{"compound": "ordered Cd0.5Mg0.5S0.5Se0.5", "space_group": "R3m", "system": "ε_biax = -0.75% in the (0001) plane", "method": "GGA-PBEsol", "cell volume per atom [Å³/atom]": 25.1}
{"compound": "ordered Cd0.5Zn0.5SnAs2", "space_group": "I-4", "system": "under an applied pressure of 1.5 GPa", "method": "WC", "cell volume per atom [Å³/atom]": 25.8}
{"compound": "ordered Mo0.75W0.25O3", "space_group": "Cm", "system": "under an applied pressure of 6 GPa", "method": "r²SCAN", "cell volume per atom [Å³/atom]": 13.5}
{"compound": "Ca3WO6", "space_group": "P21/c", "system": "+2.4% biaxial strain in the (100) plane", "method": "HSE", "cell volume per atom [Å³/atom]": 13.3, "expt.": "unstrained Ca3WO6 (P21/c): volume = 12.91 Å³/atom (diffraction)"}